Crystal  Space group  Case  Method  Cell volume per atom [Å^3/atom]  experimental value
Ti2InTe4  P2/m  -  HISS  31.1  -
Zr2NbSb  P4/mmm  -  r²SCAN  21.1  -
Cr3Te2Se2  C2/m  -  PET-OMat-S (machine-learned potential)  22.8  -
ordered BaSi0.25Ge0.75N2  P-4  -  PET-OMAD-S (machine-learned potential)  15.3  -
Sc4SbTe3  Fmmm  -  MACE-MPA-0 (machine-learned potential)  25.7  -
GaK3H2F4  C2/m  -  GGA-PBEsol  15.8  -
Sr2HgPBi  P21/m  -  MACE-MPA-0 (machine-learned potential)  33.8  -
Ca5BaO6  C2/m  -1.5% biaxial strain in the (001) plane  rigid-ion Morse (force field)  14.5  -
C4H5PO4S  P-1  -  rVV10  11.8  -
WZrRuN2  R3m  -  PET-OMat-S (machine-learned potential)  12.2  -
PbCd3S3Se  R3m  -  PET-OMAD-S (machine-learned potential)  27.7  -
Sr2Bi2O2Se3  C2/m  -  GGA-PBEsol  24.0  Sr2Bi2O2Se3 (P21/c): volume 24.33 Å³/atom (295 K, diffraction)